Calculated properties

HSE06 hybrid DFT predicts that a Mn-for-Hf substitution (6-fold site) in Hf3Ge2 (P4/mbm) (substituted fraction x = 1/18) (remark: doubtful: it includes the strain energy of another functional's geometry) has a substitutional energy of 1.9 eV. r2SCAN meta-GGA gives a neutral Zn-on-Al antisite defect (site 2 of 2) in WZnAl2 (I-4m2) (calculated in a cell of 36 atoms) a N(E) within ~0.4 eV of E_F of 0.205 states/eV per atom. HISS+SOC predicts that the (11-20) surface of LaIrNi2 (R3m) (8.4 Å film) has a theoretical band gap E_g of 0.0 eV. DFT-LDA gives a neutral P vacancy (site 2 of 4) in In5Ga3P4As4 (R3m) (48-atom cell, from the pure elements) (remark: doubtful: it includes the strain energy of another functional's geometry) an E_form of 2.9 eV. TPSS gives RhPtNi2Ge2 (P4mm) (remark: doubtful: it includes the strain energy of another functional's geometry) an enthalpy of formation of -0.4 eV/atom. DFT (PBEsol) predicts that a neutral Y vacancy in D03 Mg3Y (Fm-3m) (calculated in a cell of 32 atoms) has a N(E) within ~0.4 eV of E_F of 0.508 states/eV per atom. PBEsol+U predicts that the MgV2O6(001) surface (C2/c) (d_slab = 8.1 Å) has a CBM depth below vacuum of 5.0 eV. vdW-DF2 predicts that a neutral Au vacancy (next to 6 Ag and 7 Au) in PtAu8Ag6 (R-3) (30-atom cell, μ_i = μ_i(pure element)) (remark: doubtful: it includes the strain energy of another functional's geometry) has an E_form of -1.0 eV. LAK predicts that a Cl-for-Se substitution in SnSSe (P6_3mc) (dopant: Cl, 12.5%) has a theoretical largest spacing between adjacent energy levels near the Fermi level of 1.100 eV and a theoretical electronic gap between occupied and empty levels of 0.000 eV. When SnSSe (alloy, P-3m1) is measured, the band gap is 1.59 eV (nanostructure, diffuse reflectance). r2SCAN meta-GGA gives a sheet of Hf3S5Te (P31m) (4 layers) (remark: doubtful) a CBM depth below vacuum of 5.0 eV. HSE06 hybrid DFT predicts that the KTe(11-20) surface (P6_3/mmc) (d_slab = 11.1 Å) has a CBM depth below vacuum of 2.5 eV. r2SCAN meta-GGA gives a neutral Ge vacancy in VWGeSi3 (Amm2) (36-atom cell, μ_i = μ_i(pure element)) an E_form of 2.2 eV. r2SCAN+SOC gives the VMo2C2(11-20) surface (R-3m) (d_slab = 10.3 Å) a work function of 4.1 eV. HSE12s gives As substituting for S (site 2 of 5) in Nb2W2S5Se3 (Pm) (1 in 10) a N(E) within ~0.4 eV of E_F of 0.375 states/eV per atom. DFT (PBEsol) gives SrCaU2O8 (P2/m) a theoretical band gap E_g of 2.1 eV. r2SCAN meta-GGA gives a (100) film of Rh2CoSe6 (about 9 Å thick (on the ordered crystal's own axes)) a work function of 5.0 eV. PBEsol+D3 gives the Lu2O2Se(11-20) surface (P-3m1) (d_slab = 3.7 Å) a CBM depth below vacuum of 2.7 eV. r2SCAN meta-GGA gives the In2Al3P3Sb2(11-20) surface (R3m) (d_slab = 6.2 Å) a CBM depth below vacuum of 4.7 eV. MS-B86bl gives a neutral Ta-on-W antisite defect (next to 3 Mo, 4 Ta and 1 W) in Ta3W4Mo2 (P-3m1) (36-atom cell, μ_i = μ_i(pure element)) (remark: doubtful: it includes the strain energy of another functional's geometry) an E_form of 0.0 eV. r2SCAN meta-GGA gives the (110) surface of LiTlHgTe2 (C2/m) (8.6 Å film) a surface energy of 0.3 J/m². DFT-LDA predicts that Bi substituting for Ge in Si2GeSn (P-3m1) (1 in 8) (remark: doubtful: it includes the strain energy of another functional's geometry) has a substitutional energy of 1.1 eV. r2SCAN meta-GGA predicts that La3Rh2In2Ga (Amm2) has an enthalpy of formation of -0.7 eV/atom. r2SCAN+SOC gives the LaY4Au5(110) surface (P4/mmm) (d_slab = 5.0 Å) a N(E) within ~0.2 eV of E_F of 0.874 states/eV per atom. PET-OMat-S (machine-learned potential) predicts that Ni3RuCo4Si3Ge (Pm) has a B_0 of 206 GPa. DFT-LDA gives Ga substituting for Al in Ti6Al2N (P-3m1) (1 in 6) a N(E) within ~0.4 eV of E_F of 1.020 states/eV per atom. SevenNet-0 (machine-learned potential) predicts that KCd2F5 (Immm) has a softest optical mode frequency at q = 0 (negative if unstable) of 26.34 1/cm. r2SCAN meta-GGA predicts that a Sr-for-Ba substitution in BaRh3Ge2 (P6/mmm) (substituted fraction x = 1/6) has a N(E) within ~0.4 eV of E_F of 0.343 states/eV per atom. HSE12s gives the Ti3Mo2(0001) surface (R-3m) (d_slab = 4.6 Å) (remark: doubtful: it includes the strain energy of another functional's geometry) a surface energy of 2.5 J/m². DFT-LDA predicts that a S-for-N substitution in CrWCN (P3m1) (substituted fraction x = 1/9) has a N(E) within ~0.4 eV of E_F of 0.532 states/eV per atom. WC predicts that the (100) surface of SrScSn (P4/nmm) (11.9 Å film) has a work function of 3.2 eV. PBEsol+SOC predicts that the LaTiGe(100) surface (P4/nmm) (d_slab = 4.1 Å) has a surface energy of 1.3 J/m². r2SCAN+D3(BJ) gives a Te-for-O substitution in wurtzite ZnO (substituted fraction x = 1/24) a theoretical largest spacing between adjacent energy levels near the Fermi level of 0.960 eV and a theoretical electronic gap between occupied and empty levels of 0.960 eV. Experimentally, undoped ZnO (P63mc) has a band gap of 3.2 eV (300 K).